DFT results

| Formula | Symmetry | System | experiment | Theory | Result |
|---|---|---|---|---|---|
| TiWNb2Co8 | P3m1, No. 156 | - | - | SevenNet-0 (machine-learned potential) | elastic constant C44 33.93 GPa; Poisson's ratio (Hill average) 0.392; longitudinal speed of sound in a polycrystal 5.319 km/s; transverse speed of sound in a polycrystal 2.242 km/s; elastic Debye temperature 325.5 K |
| MgCd3Zn2S6 | P3m1, No. 156 | - | - | PET-MAD-S 1.6 (machine-learned potential) | elastic constant C44 16.84 GPa; Poisson's ratio (Hill average) 0.354; longitudinal speed of sound in a polycrystal 4.657 km/s; transverse speed of sound in a polycrystal 2.214 km/s; elastic Debye temperature 261.0 K |
| Hf3Ag3Sn2 | P4mm | - | - | PET-OMat-S (machine-learned potential) | elastic constant C44 45.71 GPa |
| LuBi2FeO6 | R3 | - | - | PET-OMat-S (machine-learned potential) | elastic constant C44 41.61 GPa; Poisson's ratio (Hill average) 0.307; longitudinal speed of sound in a polycrystal 4.173 km/s; transverse speed of sound in a polycrystal 2.200 km/s; elastic Debye temperature 303.3 K |
| LiTaO3 | P4/mbm, No. 127 | - | LiTaO3 (R3c): longitudinal speed of sound 6.19 km/s, Debye temperature 452 K (single crystal, diffraction); LiTaO3 (trigonal, R3c): Poisson's ratio 0.207 (298 K, Hill average of measured adiabatic single-crystal elastic constants), transverse speed of sound 3.514 km/s (298 K, Hill average of measured adiabatic single-crystal elastic constants) | PET-OMAD-S+D3(BJ) (machine-learned potential) | elastic constant C44 64.47 GPa; Poisson's ratio (Hill average) 0.239; longitudinal speed of sound in a polycrystal 6.513 km/s; transverse speed of sound in a polycrystal 3.814 km/s; elastic Debye temperature 564.6 K |
| YSc4N5 | I4/m, No. 87 | - | - | PET-OMat-S (machine-learned potential) | elastic constant C44 148.8 GPa; Poisson's ratio (Hill average) 0.194; longitudinal speed of sound in a polycrystal 8.976 km/s; transverse speed of sound in a polycrystal 5.532 km/s; elastic Debye temperature 789.3 K |
| SnSrHf2O6 | P4/mmm | - | - | MACE-MPA-0 (machine-learned potential) | elastic constant C44 48.74 GPa; Poisson's ratio (Hill average) 0.305; longitudinal speed of sound in a polycrystal 5.885 km/s; transverse speed of sound in a polycrystal 3.118 km/s; elastic Debye temperature 428.5 K |
| Pt | - | - | C44 76.5 GPa (fcc), Poisson's ratio 0.39 (298 K), longitudinal speed of sound 3.96 km/s (polycrystal, 293 K), transverse speed of sound 1730 m/s (293 K), Debye temperature 233 K (calorimetric) | r²SCAN | elastic constant C44 62.81 GPa; Poisson's ratio (Hill average) 0.406; longitudinal speed of sound in a polycrystal 4.052 km/s; transverse speed of sound in a polycrystal 1.609 km/s; elastic Debye temperature 218.5 K |
| K2PdF4 | I4/mmm, No. 139 | - | - | MACE-MPA-0 (machine-learned potential) | elastic constant C44 14.46 GPa; Poisson's ratio (Hill average) 0.328; longitudinal speed of sound in a polycrystal 4.188 km/s; transverse speed of sound in a polycrystal 2.118 km/s; elastic Debye temperature 270.5 K |
| Sn3Ge3As8 | R3, No. 146 | - | - | SevenNet-l3i5 (machine-learned potential) | elastic constant C44 5.67 GPa |
| Ge7Si3 | R3m, No. 160 | - | - | Tersoff (force field) | elastic constant C44 51.13 GPa |
| delta-WN | P-6m2 | - | - | PET-OMAD-S (machine-learned potential) | elastic constant C44 79.72 GPa |
| CuCdSe2 | R3m, No. 160 | - | - | PET-OMat-S (machine-learned potential) | elastic constant C44 9.37 GPa; Poisson's ratio (Hill average) 0.405; longitudinal speed of sound in a polycrystal 3.443 km/s; transverse speed of sound in a polycrystal 1.377 km/s; elastic Debye temperature 159.2 K |
| In2AlPSb2 | I-4m2, No. 119 | - | - | PET-OMAD-S (machine-learned potential) | elastic constant C44 32.34 GPa; Poisson's ratio (Hill average) 0.290; Vickers hardness (empirical estimate) 3.723 GPa; longitudinal speed of sound in a polycrystal 4.090 km/s; transverse speed of sound in a polycrystal 2.223 km/s; elastic Debye temperature 239.1 K |
| WTaGeSi3 | P4mm, No. 99 | - | - | SevenNet-l3i5 (machine-learned potential) | elastic constant C44 103.4 GPa |
| Ag3Bi2SbS6 | P-3m1 | - | - | SevenNet-l3i5 (machine-learned potential) | elastic constant C44 11.38 GPa; Poisson's ratio (Hill average) 0.389; longitudinal speed of sound in a polycrystal 3.515 km/s; transverse speed of sound in a polycrystal 1.498 km/s; elastic Debye temperature 179.2 K |
| MgHg4S5 | I-4m2, No. 119 | fixed CdHg4S5 cell | - | GGA-PBEsol | elastic constant C44 25.37 GPa; Poisson's ratio (Hill average) 0.359; longitudinal speed of sound in a polycrystal 3.439 km/s; transverse speed of sound in a polycrystal 1.611 km/s; elastic Debye temperature 184.1 K |
| Hf4Tl3 | P6/mmm | - | - | PET-OMat-S (machine-learned potential) | elastic constant C44 57.84 GPa |
| Hf2Nb2TaC5 | R3m | - | - | SevenNet-l3i5 (machine-learned potential) | elastic constant C44 186.3 GPa; Poisson's ratio (Hill average) 0.252; longitudinal speed of sound in a polycrystal 6.718 km/s; transverse speed of sound in a polycrystal 3.868 km/s; elastic Debye temperature 561.5 K |
| Zn2NiO3 | P-3m1 | - | - | GGA-PBE | elastic constant C44 58.69 GPa; highest zone-centre vibration of the computed cell 489.7 cm⁻¹; largest spin moment on one atom 1.532 μB; Poisson's ratio (Hill average) 0.338; longitudinal speed of sound in a polycrystal 6.214 km/s; transverse speed of sound in a polycrystal 3.071 km/s |
| SnAlS2F | P4/mmm | - | - | GGA-PBEsol | elastic constant C44 48.53 GPa |
| B2 RuGa | Pm-3m, No. 221 | - | - | rev-vdW-DF2 | elastic constant C44 107.6 GPa; Poisson's ratio (Hill average) 0.308; longitudinal speed of sound in a polycrystal 5.654 km/s; transverse speed of sound in a polycrystal 2.978 km/s; elastic Debye temperature 412.5 K |
| PtCo2NiSi8 | R3m | - | - | SevenNet-l3i5 (machine-learned potential) | elastic constant C44 28.11 GPa; Poisson's ratio (Hill average) 0.413; longitudinal speed of sound in a polycrystal 5.684 km/s; transverse speed of sound in a polycrystal 2.184 km/s; elastic Debye temperature 308.6 K |
| face-centered cubic Re | - | - | Re (P63/mmc): Poisson's ratio 0.293, longitudinal speed of sound 5.3 km/s (polycrystal); Re (hcp, P63/mmc): transverse speed of sound 2930 m/s | GGA-PBE | elastic constant C44 222.1 GPa; Drude plasma energy (mean over directions) 9.372 eV; resistivity times mean free path, ρλ (mean over directions) 4.583 10⁻¹⁶ Ω m²; Poisson's ratio (Hill average) 0.281; longitudinal speed of sound in a polycrystal 5.454 km/s; transverse speed of sound in a polycrystal 3.010 km/s |
| ZrGeO4 | I-4m2, No. 119 | - | - | MACE-MPA-0 (machine-learned potential) | elastic constant C44 46.66 GPa; Poisson's ratio (Hill average) 0.354; longitudinal speed of sound in a polycrystal 6.948 km/s; transverse speed of sound in a polycrystal 3.303 km/s; elastic Debye temperature 470.9 K |
| SnAl7 | P4/mmm | on the lattice of GaAl7 | - | PET-OMAD-S (machine-learned potential) | elastic constant C44 37.79 GPa |
| SnPbSSe | R3m, No. 160 | - | - | GGA-PBEsol | elastic constant C44 50.86 GPa; Poisson's ratio (Hill average) 0.263; longitudinal speed of sound in a polycrystal 3.788 km/s; transverse speed of sound in a polycrystal 2.147 km/s; elastic Debye temperature 240.1 K |
| InSb2Ga3N6 | P31m, No. 157 | - | - | PET-OMat-S (machine-learned potential) | elastic constant C44 0.99 GPa; Poisson's ratio (Hill average) 0.394 |
| Al3NP2 | P3m1, No. 156 | - | - | GGA-PBEsol | elastic constant C44 41.76 GPa; Poisson's ratio (Hill average) 0.306; Vickers hardness (empirical estimate) 6.875 GPa; longitudinal speed of sound in a polycrystal 7.948 km/s; transverse speed of sound in a polycrystal 4.202 km/s; elastic Debye temperature 545.6 K |
| InGaAlP3 | P3m1, No. 156 | - | - | MACE-MPA-0 (machine-learned potential) | elastic constant C44 32.21 GPa; Poisson's ratio (Hill average) 0.296; Vickers hardness (empirical estimate) 5.755 GPa; longitudinal speed of sound in a polycrystal 5.952 km/s; transverse speed of sound in a polycrystal 3.204 km/s; elastic Debye temperature 376.1 K |
| cubic perovskite YAlO3 | Pm-3m | - | YAlO3 (Pnma): longitudinal speed of sound 8.127 km/s (isotropic value from measured K); YAlO3 (perovskite structure, Pnma): transverse speed of sound 4.57 km/s (polycrystal) | GGA-PBE | elastic constant C44 146.6 GPa; Poisson's ratio (Hill average) 0.222; longitudinal speed of sound in a polycrystal 8.511 km/s; transverse speed of sound in a polycrystal 5.090 km/s; elastic Debye temperature 772.3 K |
| NiAs2O6 | P-31m, No. 162 | - | ordered moment 2.11 μB (for Ni) | GGA-PBEsol | elastic constant C44 68.91 GPa; largest spin moment on one atom 1.611 μB; Poisson's ratio (Hill average) 0.276; longitudinal speed of sound in a polycrystal 7.117 km/s; transverse speed of sound in a polycrystal 3.961 km/s; elastic Debye temperature 615.2 K |